Simulation summary

Q: What does DFT (PBEsol) give for Hf substituting for Sc in Sc3MoO6 in R-3 (1 in 12)?
A: The largest spin moment on one atom is 1.744 μB.

Q: What does r2SCAN+rVV10 give for a 2D sheet of CrInS₃ in Cmc2₁ (thickness of 2 layers)?
A: The largest spin moment on one atom is 2.930 μB.

Task: estimate the DFT (PBEsol) result for the (10-10) surface of NaHoS2 in R-3m (4.5 Å film) (remark: not the ground state).
Answer: largest spin moment on one atom 3.794 μB

Task: estimate the HSE03 result for rock salt chromium(III) nitride (remark: not the ground state).
Answer: largest spin moment on one atom 2.882 μB
Measurements on it find an ordered moment of 2.4 μB (for Cr, in the orthorhombic phase below the Néel point, by neutron diffraction).

Q: What does hybrid DFT (HSE06) give for ClMnO₃Sr₂ in P4/nmm?
A: The largest spin moment on one atom is 3.432 μB.

Task: estimate the revPBE0 result for Cs2MoF6 in P-3m1.
Answer: largest spin moment on one atom 1.294 μB

Q: What does N12 give for ZrVO4 in P2/c?
A: The largest spin moment on one atom is 0.929 μB.

Q: What does HSEsol give for Ta2MoVS8 in Pmm2?
A: The largest spin moment on one atom is 1.461 μB.

Task: estimate the DFT (PBEsol) result for NiO₂Te in P1.
Answer: largest spin moment on one atom 1.095 μB

Task: estimate the rSCAN result for Ge substituting for P in H6PNO4 in I-42d (1 in 4) (remark: doubtful: the cell's symmetry or starting geometry may have kept it from a lower structure).
Answer: largest spin moment on one atom 0.210 μB

Task: estimate the HSE12 result for the (110) face of thortveitite-type manganese(II) diarsenate (15.7 Å thin film) (remark: not the ground state).
Answer: largest spin moment on one atom 4.642 μB

Task: estimate the DFT (LDA) result for a neutral P-on-Al antisite defect (site 1 of 2) in Al₂As₃In₄P₃ in P3m1 (48 atoms/cell).
Answer: largest spin moment on one atom 0.000 μB

Q: What does DFT (PBEsol) give for Co₂Fe₄NiPd in P4mm?
A: The largest spin moment on one atom is 2.823 μB.

Task: estimate the MS1 result for the neutral As vacancy (site 1 of 4) in Al₅As₆In in R3 (24 atoms/cell).
Answer: largest spin moment on one atom 0.077 μB

Task: estimate the PBEsol+U result for the (010) surface of KMnF4 in P21/c (3.8 Å film).
Answer: largest spin moment on one atom 3.791 μB

Q: What does DFT (PBEsol) give for MnSn₄Te₅ in I4 (remark: not the ground state)?
A: The largest spin moment on one atom is 4.322 μB.